Computed values

[r2SCAN+U] FeNiRbF7 in No. 7: V/N = 13.7 A^3/atom
[a study of an altermagnet's splitting in HSE06 (with r2SCAN+U+rVV10's k-mesh correction)] TiMoBr6 in P42/m (remark: from a coarse k-mesh): HSE06 mean altermagnetic band splitting = 0.095 eV
[r2SCAN+rVV10] β-SnF2 in P212121: density ρ = 5.10 g/cc, energy above the convex hull of competing phases = 8 meV per atom, E_coh = 4.18 eV/atom [expt.: SnF2 (C2/c): cohesive energy = 3.81 eV per atom (heats of formation); SnF2 (monoclinic, C2/c): density = 4.87 g/cm³ (single crystal)]
[RPBE] Ta3C2N in No. 194, compare: mixture: RPBE equilibrium volume = 11.27 A^3/atom, ΔEf (RPBE) = -0.680 eV/atom
[r2SCAN+U] ScFeLa2O6 in No. 148: magnetic moment = 0.00 μ_B/atom
[r2SCAN+U] MnCs2O3 in No. 11: highest magnetic moment on any atom = 2.59 Bohr magnetons, μ_0M_s = 0.00 T, energy of the lowest non-ferromagnetic order relative to the ferromagnetic state = -84.7 meV per magnetic atom
[r²SCAN] AuTm3N in No. 221 (remark: 4f moments left out): highest magnetic moment on any atom = 0.10 Bohr magnetons, μ_0M_s = 0.11 T, Fermi-level spin polarization magnitude = 51 %
[r²SCAN] ThCoCu4 in Cmmm: formation energy from the elements = -0.09 eV/atom
[r²SCAN] RbTaB2O6 in No. 167: V/N = 13.2 A^3/atom
[DD-RSH-CAM with spin-orbit coupling] SnInBr3 in No. 161: calculated VBM–CBM gap = 3.71 eV
[r²SCAN] YbYGa4 in P6/mmm: shear modulus = 53 GPa, Young's modulus = 126 GPa
[PBE] alpha-Cu2BaSe2: formation energy from the elements = -0.90 eV/atom
[HSE06] thallium antimony telluride in No. 2: calculated minimum direct band gap = 0.82 eV, calculated Eg^SOC = 0.60 eV
[HSE06+D3] hafnium triselenide in No. 11: calculated minimum direct band gap = 1.03 eV, density ρ = 7.75 g/cc, energy above the convex hull of competing phases = -58 meV per atom
[r²SCAN] ZnRhPa in No. 187: formation energy from the elements = -0.50 eV/atom
[r²SCAN] Pd3K2S4 in No. 69: formation energy from the elements = -0.84 eV/atom
[the Bethe-Salpeter equation (on r2SCAN's bands)] WLaBaLiO6 in No. 1: S1 exciton binding energy (BSE) = 1.084 eV, splitting between the lowest singlet and the lowest bright exciton = 329 meV, offset above S1 of the lowest singlet exciton that is not optically dark = 0.000 meV, total oscillator strength of the lowest bright exciton = 0.10 per nm³, first bright exciton's oscillator strength in its most strongly absorbed polarisation = 0.3 per nm³, energy of the lowest singlet exciton relative to the lowest triplet = 288.4 meV
[r²SCAN] ordered KW1.5Mo1.5Se3 in No. 174: formation energy from the elements = -0.74 eV/atom
[r2SCAN+rVV10] AlGdK2Se4 in No. 121: formation energy from the elements = -1.55 eV/atom
[r²SCAN] URu2Si2 in I4/mmm: bulk modulus B = 168 GPa [expt.: bulk modulus = 137 GPa (fct, adiabatic, approximate)]
[r²SCAN] Ag4P2O7 in No. 1: V/N = 14.2 A^3/atom
[HSE06+D3] beta-copper(I) tetraiodomercurate(II) in No. 121: calculated minimum direct band gap = 1.86 eV, density ρ = 6.39 g/cc, energy above the convex hull of competing phases = -2 meV per atom [expt.: density = 6.116 g/cm³ (tetragonal (red)); Cu2HgI4 (I-42m): band gap = 1.96 eV (film, optical measurement)]
[PBE] PtNiMn in No. 62: highest magnetic moment on any atom = 3.37 Bohr magnetons, μ_0M_s = 0.00 T, Fermi-level spin polarization magnitude = 0.0 %, energy of the lowest non-ferromagnetic order relative to the ferromagnetic state = -215 meV per magnetic atom
[PBE] Rb2KFeF6 in Fm-3m: magnetic moment = 0.00 μ_B/atom
[HSE06] CuCaAs in No. 194: calculated VBM–CBM gap = 0.64 eV
[r²SCAN] Rh3H8 in Cmmm: V/N = 8.5 A^3/atom
[r²SCAN] filled skutterudite Ru4LaP12: V/N = 15.5 A^3/atom
[G0W0@HSE06] CuCr3O6 in R3, start: HSE06: HSE06+G0W0 band gap = 1.54 eV, smallest direct QP gap between same-spin bands from one-shot GW on HSE06 = 1.56 eV, energy separation between spin-up and spin-down conduction band minima from one-shot GW on HSE06 = 2.62 eV, valence band edge spin splitting (HSE06+G0W0) = 1.67 eV
[r2SCAN+U] MoScMn2O6 in No. 1: highest magnetic moment on any atom = 4.12 Bohr magnetons, μ_0M_s = 0.00 T, energy of the lowest non-ferromagnetic order relative to the ferromagnetic state = -24 meV per magnetic atom
[r2SCANh] copper oxysulfate in No. 70: calculated VBM–CBM gap = 2.92 eV
[r²SCAN] WTlCl6 in No. 8: V/N = 29.9 A^3/atom
[PBE] PdPb5Bi4 in I4/m: V/N = 31.6 A^3/atom